Calculated properties

trigonal C6Si5Sn (No. 157) | r2SCAN | lattice constant a: 5.462 Å | lattice constant c: 5.171 Å
zincblende aluminum phosphide | PBEsol | lattice constant a: 5.467 Å | density: 2.355 g/cm³ | mean distance to the nearest neighbour: 2.367 Å | mean distance from P to its 4 nearest neighbours: 2.367 Å; vs measured: a = 5.45 Å (300 K), density = 2.4 g/cm³ (cubic, 300 K)
monoclinic ordered Cd0.8Zn0.2S (No. 8) | PBEsol | lattice constant a: 13.42 Å | lattice constant b: 4.033 Å | lattice constant c: 9.925 Å | density: 4.789 g/cm³ | mean distance to the nearest neighbour: 2.440 Å | β of the conventional cell: 119.3 °
wollastonite-1A (calcium metasilicate), In_Si center (site 2 of 3), 1 out of 6 | PBEsol | lattice constant a: 7.193 Å | lattice constant b: 7.408 Å | lattice constant c: 8.091 Å | mean distance from the doped site to its 4 nearest neighbours: 2.014 Å | change in volume per atom: 4.967 %
hexagonal C2N2Nb3V (No. 187) | PBE | lattice constant a: 3.638 Å | lattice constant c: 8.610 Å | density: 6.424 g/cm³ | mean distance to the nearest neighbour: 2.086 Å | shortest distance between two atoms: 2.081 Å
trigonal ordered Sn0.2Si0.8C (No. 156), N_C center (site 3 of 5), 1 out of 20 | PBEsol | lattice constant a: 3.172 Å | lattice constant c: 13.01 Å | mean distance from the doped site to its 4 nearest neighbours: 1.957 Å | change in volume per atom: -0.440 %
orthorhombic CdCu2S2SnTe2 (No. 42), Ga_Cd center, doped with 12.5% gallium | PBEsol | lattice constant a: 8.243 Å | lattice constant b: 8.313 Å | lattice constant c: 11.54 Å | mean distance from the doped site to its 4 nearest neighbours: 2.504 Å | change in volume per atom: -0.280 %
TiNi3-type Pd3Th | r2SCAN | lattice constant a: 5.877 Å | lattice constant c: 9.901 Å | density: 12.36 g/cm³ | mean distance to the nearest neighbour: 2.888 Å | mean distance from Th to its 12 nearest neighbours: 2.981 Å; vs measured: a = 5.856, c = 9.826 Å (D0_24 (TiNi3 type), annealed powder, X-ray powder diffraction)
tetragonal N5Ta4 (No. 87) | PBEsol | lattice constant a: 6.826 Å | lattice constant c: 4.253 Å; vs measured: a = 6.835, c = 4.272 Å
hexagonal MoSe4Ti (No. 187) | r²SCAN+D3(BJ) | lattice constant a: 3.387 Å | lattice constant c: 12.83 Å
rhombohedral ordered LiTa0.5Nb0.5O3 (No. 146), Zn_Li center (site 1 of 2), 1 out of 8 | PBE | lattice constant a: 5.207 Å | lattice constant c: 13.97 Å | mean distance from the doped site to its 6 nearest neighbours: 2.196 Å | change in volume per atom: 0.811 %
CsCl-type CoSi (Pm-3m), Ir substituting for Co, 1 in 16 | PBE | lattice constant a: 2.801 Å | mean distance from the doped site to its 8 nearest neighbours: 2.507 Å | change in volume per atom: 1.818 %
Hf5Sb4 (P63/mcm), W substituting for Hf (14-fold site), 1 in 20 | PBE | lattice constant a: 8.769 Å | lattice constant c: 5.878 Å | mean distance from the doped site to its 14 nearest neighbours: 3.192 Å | change in volume per atom: -0.639 %
Pt5SSe5Te4 (Cm), Sb substituting for Pt (next to 2 Se and 4 Te), 20% Sb | PBE+D3(BJ) | lattice constant a: 34.33 Å | lattice constant b: 3.887 Å | lattice constant c: 5.080 Å | mean distance from the doped site to its 6 nearest neighbours: 2.950 Å | change in volume per atom: 5.963 %
orthorhombic ordered Ge1.5Si1.5N4 (No. 44), Ga_Si center (6-fold site), 1 out of 6 | PBEsol | lattice constant a: 5.663 Å | lattice constant b: 5.703 Å | lattice constant c: 8.049 Å | mean distance from the doped site to its 6 nearest neighbours: 2.028 Å | change in volume per atom: 1.961 %
orthorhombic Mo5N8Nb3 (No. 25) | PBE | lattice constant a: 2.890 Å | lattice constant b: 11.51 Å | lattice constant c: 4.995 Å